First-principles data

| Compound | Symmetry | Case | Method | Volume [Å³ per atom] | expt. |
|---|---|---|---|---|---|
| C6H4BrNO | P2_1 | at 1 GPa | r²SCAN+D3(BJ) | 11 | C6H4BrNO (P21) at ambient pressure: volume = 11.84 Å³/atom (100 K, diffraction) |
| lutetium oxyfluoride | R-3m | - | DFT (PBEsol) | 12 | - |
| platinum diselenide | P2_1/c | - | rev-vdW-DF2 | 22 | PtSe2 (P-3m1): volume = 20.18 Å³/atom (diffraction) |
| RhNiCu3Al5 | P4mm | - | r2SCAN meta-GGA | 13 | - |
| Si6CSn4Ge | P1 | at 2 GPa | r2SCAN meta-GGA | 22 | - |
| h-TiAl2 | - | at 1.5 GPa | HSE06 hybrid DFT | 15 | TiAl2 (Cmmm) at ambient pressure: volume = 16.09 Å³/atom (diffraction) |
| krypton | Fm-3m | at 4.5 GPa | r²SCAN+D4 | 32 | - |
| Sb4Se3 | R-3m | - | rev-vdW-DF2 | 28 | - |
| Mo3CrAl2C2 | P3m1 | - | r2SCAN meta-GGA | 13 | - |
| Nb2MoNi | Fm-3m | - | r2SCAN meta-GGA | 16 | - |
| FeCo4Pt6Ni | Pmm2 | - | EAM (force field) | 13 | - |
| BaSr3O3 | Imm2 | - | r2SCAN meta-GGA | 28 | - |